Simulation summary

At the r2SCAN+U, at 300 K with vibrations level, ilmenite-type NaBiO₃ shows an atomic volume at 300 K with phonon contributions (r2SCAN+U) of 14.59 Å3/atom. Experiment gives it a volume of 14.31 Å³/atom (diffraction).